DFT results

When NaTlO2 in R-3m is calculated with HSE06, the calculated least direct gap is 1.95 eV.

We ran r2SCAN on Ca₃NiPt₂Cd₃ in P-62m, #189 and found that its density is 7.85 g/cm³, its energy above competing phases is 16 meV/atom, its cohesive energy is 3.44 eV/atom and its states at Fermi level is 0.36 per eV per atom.

When BaZrN2 in P4/nmm is calculated with HSE06, the calculated band gap is 2.07 eV. In the lab, it shows a band gap of 1.97 eV (polycrystal, optical absorption edge).

We ran r²SCAN+rVV10 on Al₂O₂Se in Cmc2₁, #36 and found that its formation energy is -2.48 eV per atom.